Computed values

| compound | space group | system | functional | volume [Å³/atom] | measured |
|---|---|---|---|---|---|
| anatase TiO2 | I41/amd | started as C2/c | DFT-PBEsol | 11 | volume = 11.17 Å³/atom (diffraction) |
| Ta2Nb3P5 | #166 | - | PET-MAD-S 1.6 (machine-learned potential) | 16 | - |